compound & space group & case & experiment & theory & remark & result \\
\hline
tetragonal NbNi$_{2}$Mg & #123 & - & - & SCAN & - & E$_{f}$ -0.15 eV atom⁻¹ \\
tetragonal MgScNi & #107 & - & - & HSE06 & - & E$_{f}$ -0.27 eV atom⁻¹ \\
orthorhombic Ti$_{3}$MoRu$_{2}$ & #65 & - & - & PET-OMAD-S (machine-learned potential) & - & bulk modulus B 189 GPa \\
monoclinic ordered K$_{0.5}$Na$_{0.5}$ZrO$_{3}$ & #8 & - & - & r2SCAN & - & static dielectric constant ε$_{0}$ 13.5 \\
monoclinic KC$_{2}$O$_{2}$ & #12 & at the lattice parameters of RbC$_{2}$O$_{2}$ & - & PBEsol & - & lowest optical-branch frequency at the BZ center (negative for an imaginary mode) 62.09 cm-1; direction-averaged optical dielectric constant 2.506; static refractive index n(0) averaged over directions 1.583 \\
monoclinic ordered Sc$_{1.5}$Al$_{1.5}$NO$_{3}$ & #12 & - & - & PBEsol & - & bulk modulus B 188 GPa \\
monoclinic SrY$_{2}$F$_{8}$ & #12 & -1.5% uniaxial deformation along [001] & - & HSE06 & - & calculated energy band gap 9.41 eV \\
tetragonal ordered Cd$_{0.8}$Zn$_{0.2}$Se$_{0.2}$Te$_{0.8}$ & #119 & -0.75% isotropic strain within the (001) plane & - & PET-MAD-S 1.6 (machine-learned potential) & - & E$_{strain}$ 0.512 meV/atom; mean in-plane normal stress in the tension-positive convention -0.340 GPa \\
CaAl2Se4 & I422 & - & - & PBEsol & - & E$_{f}$ -1.17 eV atom⁻¹ \\
tetragonal Sc$_{3}$MgGa$_{2}$ & #123 & - & - & PBEsol & - & lowest optical-branch frequency at the BZ center (negative for an imaginary mode) 105.0 cm-1 \\
tetragonal V$_{4}$Cr & #87 & - & - & HSE06 & - & volume 12.6 Å3/atom \\
monoclinic NbV$_{2}$Mo$_{3}$ & #12 & - & - & PBEsol & without LO-TO splitting & highest optical phonon frequency at Γ 278 cm-1 \\
tetragonal IrNiCu & #107 & under 10 GPa & - & PBEsol & - & volume 11.6 Å3/atom \\
tetragonal GaAl$_{2}$N$_{3}$ & #139 & - & - & PBEsol on HSE06 bands + SOC & - & direction-averaged μ$_{e}$ at room temperature 319.4 cm²/Vs; mobility of electrons within the basal plane at room temperature 348.4 cm²/Vs; electron mobility along the c axis at room temperature 261.4 cm²/Vs; average electron mobility in the strained plane at room temperature 348.4 cm²/Vs; electron drift mobility at room temperature, perpendicular to the strain plane 261.4 cm²/Vs; p-type carrier mobility at room temperature (orientational average) 142.1 cm²/Vs \\
orthorhombic ordered FrMnBr$_{0.5}$Cl$_{2.5}$ & #38 & +0.8% uniaxial deformation along [100] & - & r2SCAN+rVV10 & not the ground state & net magnetic moment μ 1.00 μB per atom \\
trigonal AgNi$_{2}$InSb & #156 & - & - & PBEsol & - & E$_{f}$ -0.14 eV atom⁻¹ \\
orthorhombic Sc$_{2}$ZrN$_{3}$ & #71 & - & - & r2SCAN & - & DOS within ~0.2 eV of E$_{F}$ 0.187 states/eV per atom \\
orthorhombic Ba$_{2}$Ni$_{2}$SnSbGe$_{4}$ & #38 & - & - & optB86b-vdW & doubtful: it includes the strain energy of another functional's geometry & E$_{f}$ -0.52 eV atom⁻¹ \\
tetragonal ordered MgS$_{0.5}$Se$_{0.5}$ & #115 & -1.2% uniaxial deformation along [001] & - & PET-MAD-S 1.6 (machine-learned potential) & - & volume 24.4 Å3/atom \\
C15b MgYNi$_{4}$ & - & - & - & PET-OMat-S (machine-learned potential) & - & volume 14.2 Å3/atom \\
tetragonal Na$_{2}$HgSiSe$_{4}$ & #121 & - & - & MS2 & - & volume 27.9 Å3/atom \\
rhombohedral ordered Mg$_{0.5}$Zn$_{0.5}$O & #160 & +1% isotropic strain within the (0001) plane & - & PBEsol & - & unit cell dimension a 3.267 Å; c-axis length 15.59 Å; density 4.207 g/cm^3; mean NN distance 1.977 Å; distance from magnesium to the closest atom in its first coordination shell 1.976 Å; first-shell Mg bond distance (max.) 1.981 Å \\
γ-tellurium dioxide & #19 & -3.6% uniaxial deformation along [100] & unstrained TeO2 (P212121): volume = 15.23 Å³/atom (diffraction) & MS0 & - & volume 15.7 Å3/atom \\
NbVMo2 & Fm-3m & - & - & r2SCAN & - & intrinsic resistivity at 300 K 6.0 μΩ·cm \\